First-principles data

Formula	Symmetry	System	Method	Calculated lowest direct bandgap [eV]	expt.
α-AlF3	No. 167	+3% biaxial strain in the (0001) plane	GLLB-SC	13.28	unstrained AlF3 (R-3c): band gap = 11.0 eV (approximate value)
Be1 Cd1 S1 Se1	No. 156	-2.25% biaxial strain in the (0001) plane, other dimensions held	PBE0@PBE	2.528	-
O1 Zn1	No. 216	at 4 GPa	HSE06@PBE	2.513	O1 Zn1 (zinc blende, F-43m) at ambient pressure: band gap = 3.27 eV
alpha-LiAlO2	R-3m	-	PW91	6.374	-
orthorhombic SiS2	-	-	HSEsol	4.106	-
cubic Mg2Si	-	-1% biaxial strain in the (110) plane	HSE06	2.632	unstrained Mg2Si (Fm-3m): smallest direct gap = 2.17 eV
low cristobalite (SiO2)	-	at 1.5 GPa	LAK	6.445	SiO2 (P42/mnm) at ambient pressure: optical gap = 8.75 eV (single crystal, 290 K, optical absorption threshold)
Cl1 Na1	-	-	WC	5.062	band gap = 8.5 eV (rock-salt, approximate)
InGaAlP3	P3m1	-	HSE06@PBE	1.945	-
zinc-blende BAs	-	+2.4% biaxial strain in the (001) plane	r²SCAN	3.027	unstrained BAs (F-43m): smallest direct gap = 4.12 eV (298 K, ellipsometry)
GeSi3	P3m1	-	GW (G0W0 from PBE)	1.218	-
Mg2 S4 Si1	No. 227	-	HSEsol	2.193	-
Al1 N1	-	-	PBE+D3(BJ)	4.182	band gap = 6.2 eV (wurtzite, 298 K)
In1 P1	-	at 2 GPa	r2SCANh	1.774	In1 P1 (zinc blende, F-43m) at ambient pressure: band gap = 1.34 eV (300 K)
Si	-	at 3 GPa	HSE06	3.335	Si (Fd-3m) at ambient pressure: smallest direct gap = 3.4 eV (298 K, at Γ)
zinc-blende AlP	No. 216	-	PBEsol	3.125	smallest direct gap = 3.58 eV (zincblende, 300 K)
Al1 Ga2 N3	No. 156	+3% biaxial strain in the (0001) plane	GW (G0W0 from PBE)	3.059	Al1 Ga2 N3 (alloy, P63mc): band gap = 4.09 eV (film, photoluminescence peak)
zinc-blende AlAs	F-43m	-3.6% uniaxial strain along [110]	HSE06	2.683	unstrained AlAs (F-43m): smallest direct gap = 3.1 eV (300 K, at Gamma)
cassiterite (SnO2)	-	at 8 GPa	revPBE+D3	0.704	SnO2 (P42/mnm) at ambient pressure: band gap = 3.54 eV
ZnAl2O4 spinel	Fd-3m	+2.4% uniaxial strain along [001]	GLLB-SC	6.652	-
Te1 Zn1	-	at 4 GPa	revPBE	1.806	Te1 Zn1 (F-43m) at ambient pressure: band gap = 2.26 eV
wurtzite BeO	No. 186	-1.5% biaxial strain in the (0001) plane, other dimensions held	GW (G0W0 from PBEsol)	10.74	unstrained BeO (wurtzite, P63mc): band gap = 10.6 eV
InBPSb	R3m	-1.5% biaxial strain in the (0001) plane	vdW-DF-C09	0.852	-
O2 Ti1	No. 62	-	HSE03	4.584	O2 Ti1 (anatase, I41/amd): smallest direct gap = 3.5 eV
C4 Si3 Ti1	No. 115	-1% biaxial strain in the (001) plane	LDA	1.280	-
ordered Ga0.5Al0.5Sb	No. 115	+1.5% biaxial strain in the (001) plane	LDA	0.188	-
ordered In0.5Al0.5P0.5As0.5	No. 156	-0.75% biaxial strain in the (0001) plane	HSE06@PBE	2.005	-
B1 N1	No. 187	-	GW (G0W0 from PBE)	6.125	B1 N1 (hexagonal layered, P63/mmc): smallest direct gap = 6.36 eV (film, 300 K, photocurrent excitation spectroscopy)
rock-salt CaS	No. 225	+1.5% biaxial strain in the (001) plane, other dimensions held	LDA	2.879	unstrained CaS (NaCl structure, Fm-3m): smallest direct gap = 5.34 eV (2 K, at X)
BaAlSiH	P3m1	-2.4% uniaxial strain along [0001]	LDA	1.131	-
rock-salt NaBr	Fm-3m	-2% uniaxial strain along [001]	GW (G0W0 from LDA)	6.579	unstrained NaBr (NaCl structure, Fm-3m): band gap = 7.5 eV
Al1 As2 B1	No. 115	+1% uniaxial strain along [100]	PBE+D3(BJ)	0.585	-